Simulation summary

Within DFT (PBEsol), AlLi4O6Ta (#38) (+1.5% isotropic strain within the (100) plane) is found to have a d_max from Li to its first coordination shell of 2.153 Å and an ε_⊥ (normal to the (100) plane) of -0.777 %.
HgS2Zn (#8) (+0.75% isotropic strain within the (010) plane) was studied in PBEsol+D3(BJ), where its volume per atom equals 22.0 Å³/atom.
BaCaSn2O6 (P4/mmm) was studied in HSE06@PBE, where its calculated direct gap E_g,dir equals 3.279 eV.
Within PET-MAD-S 1.6 (machine-learned potential), BiS3Sb (#12) (remark: doubtful: it includes the strain energy of another functional's geometry) is found to have a ΔH_f of -0.32 eV atom⁻¹.
An isolated sheet of GaIn3SSe3 (biaxial strain ε_∥ = -1.5%) was studied in r2SCAN meta-GGA (remark: doubtful), where its IP equals 6.26 eV.
A sheet of W2MoS3Se3 (+3% biaxial strain in its plane) was studied in DFT (PBE), where its mean nearest-neighbor separation equals 2.475 Å, its separation of the outermost nuclei along the surface normal equals 3.361 Å, its shortest bond length from S to its first coordination sphere equals 2.417 Å and its d_max from S to its first coordination shell equals 2.452 Å.
CRu3Zr (#221) (at 4 GPa) was studied in DFT (PBE) (remark: without LO-TO splitting), where its ω_max(Γ) equals 549 1/cm.
AuBiSe2 (#166) was studied in DFT (PBEsol), where its DOS within ~0.2 eV of E_F equals 0.271 states/eV per atom and its avg. Fermi velocity v_F equals 7.124 10⁵ m/s.
CaS (P63/mmc) was studied in revPBE+D3(BJ), where its lowest ω_opt(Γ) (< 0 if imaginary) equals 118.1 1/cm, its ε_∞ (isotropic average) equals 3.977, its directionally averaged long-wavelength refractive index equals 1.994 and its optical anisotropy Δn (n_e − n_o) equals 0.156.
Within PW91, Cr2MoO9 (#65) is found to have a ΔH_f of -1.55 eV atom⁻¹.
In experiments on Sn (Fd-3m), the volume is 34.19 Å³/atom (diffraction). gray tin (Sn) was studied in AM05, where its volume per atom equals 35.3 Å³/atom.
Within DFT (PBEsol), AsCl2KSr2 (#187) is found to have an incompressibility of 27 GPa.
HfZr5N6 (P-6m2) was studied in PET-OMat-S (machine-learned potential), where its lowest ω_opt(Γ) (< 0 if imaginary) equals 69.41 1/cm.
An isolated sheet of Sb2SeTe2 (biaxial strain ε_∥ = -1%) was studied in HSE06@PBE (remark: doubtful: the step to a band edge, which was taken from another method's bands, may not hold here), where its IP equals 5.57 eV.
Within SevenNet-0 (machine-learned potential), Al2Ga2O8Sn (#12) (+2% isotropic strain within the (001) plane) is found to have a volume per atom of 11.6 Å³/atom.
Within DFT-LDA, CoGeNiSi (#4) (-1% isotropic strain within the (100) plane) is found to have a volume per atom of 11.2 Å³/atom.
Within DFT (PBE), O6PbSrTi2 (#44) ([001] axis strained uniaxially by +3%) is found to have a highest Gamma-point phonon wavenumber of the calculated cell of 786.8 1/cm, an elastic strain energy of 3.488 meV per atom and an applied uniaxial stress (σ > 0 for tension) of 2.825 GPa.
CoO4Rh2 (#227) was studied in DFT (PBEsol), where its ΔH_f equals -0.74 eV atom⁻¹.
ZrTi2Si2Ge (Cmmm) was studied in PET-OMat-S (machine-learned potential) (remark: without LO-TO splitting), where its ω_max(Γ) equals 355 1/cm.
CdHgSeTe (#160) (constrained to the HgZnSeTe lattice) was studied in PBE0, where its calculated direct gap E_g,dir equals 1.064 eV.
In the lab, Gd2N4O3Si3 (P-421m) shows a = 7.63, c = 4.98 Å. Within PBE+U, N-melilite Gd2N4O3Si3 is found to have a lattice parameter along the a axis of 7.691 Å and a lattice parameter c of 5.001 Å.
Bi2F8InTl (#8) was studied in TPSS, where its calculated electronic band gap equals 3.50 eV.
Within GW (G₀W₀@LDA), GeSiC2 (P-4m2) is found to have a calculated direct gap E_g,dir of 2.681 eV.
Within DFT-LDA, Al2C2Cr3Ti (#156) ([11-20] axis strained uniaxially by -2.4%) is found to have a DOS within ~0.2 eV of E_F of 0.601 states/eV per atom.